First-principles data

GaScYN<sub>3</sub> (space group I4mm) was studied in MACE-MPA-0 (machine-learned potential), where its volume equals 12.8 Å³ per atom.
In experiments on Ge2SSe (alloy, Pnma), the band gap is 1.28 eV (optical absorption). Within PBE0, Ge<sub>2</sub>SSe (space group R-3m) (remark: doubtful: the step to a band edge, which was taken from another method's bands, may not hold here) is found to have a calculated band gap of 0.00 eV.